DFT results

Crystal  Symmetry  System  Method  Remark  Result  observed
In3GaNAs3  P3m1  -  PET-OMat-S (machine-learned potential)  -  mean atomic volume 24.6 Å³ per atom  -
LaO9Sr3Y3  R3  -  DFT-LDA  doubtful  orientationally averaged effective hole mass (harmonic average) 2.057 m_e  -
Mo2RhRu3Si2  I4mm  -  r2SCAN+SOC  doubtful: the cell and its end members may not have kept one structure  ΔH_mix relative to MoRu2Si (P4/mmm) and MoRh2Si (P4/mmm) -18.94 meV per atom  -
lithium orthophosphate (Li3PO4)  I-42m  -  r2SCAN meta-GGA  -  mean atomic volume 9.6 Å³ per atom  Li3PO4 (Pnma): volume 9.85 Å³/atom (diffraction)
CsIrSe2  P6_3/mmc  -  SOGGA11  without LO-TO splitting  top zone-centre optical mode 219 cm⁻¹  -
AgCuIn3La  P-6m2  -  SCAN+rVV10  -  electronic density of states near the Fermi level (within about 0.2 eV) 0.314 states/eV per atom  -
tantalum diboride (TaB2)  R-3m  -  WC  -  electronic density of states near the Fermi level (within about 0.2 eV) 0.406 states/eV per atom; average Fermi velocity 5.673 10⁵ m/s  -
NbWSiC3  P3m1  -  GGA-PBEsol  -  formation energy per atom 0.25 eV per atom  -
PbS4Zn3  P-43m  with the lattice vectors of HgZn3S4  GGA-PBEsol  -  calculated electronic band gap 0.60 eV  -
Cd2HgSe3  Cc  under biaxial strain of +0.75% in the (001) plane  GGA-PBEsol  -  E_strained − E_unstrained 0.753 meV per atom; mean biaxial stress (tension positive) 0.595 GPa  -
AlCoCuTa  F-43m  -  r2SCAN meta-GGA  -  GH 64.52 GPa; isotropic Young's modulus in the Voigt–Reuss–Hill (VRH) scheme 175.0 GPa; elastic stiffness c11 245.9 GPa; elastic stiffness c12 181.8 GPa; elastic stiffness c44 102.7 GPa; polycrystalline Poisson's ratio ν (Hill average) 0.356  -
FrScSe2  R-3m  -  PET-MAD-S 1.6+D3(BJ) (machine-learned potential)  -  lowest zone-center optical phonon frequency (negative if imaginary) 44.25 cm⁻¹  -
Nb2CoIr3  C2/m  -  HSE12s  -  electronic density of states near the Fermi level (within about 0.4 eV) 0.633 states/eV per atom; spin polarization near the Fermi level -7.04 %; maximum site-projected spin moment 2.396 μB  -
CoTa5  Cmmm  -  EAM (force field)  without LO-TO splitting  top zone-centre optical mode 176 cm⁻¹  -
KLaO2  P63/mmc  -  WC  doubtful  average electron effective mass 0.50 m_e  -
Al2AsIn2P3  P-4m2  -1.5% uniaxial deformation along [110]  GGA-PBEsol  -  E_strained − E_unstrained 1.085 meV per atom; uniaxial normal stress (compression negative) -0.972 GPa  -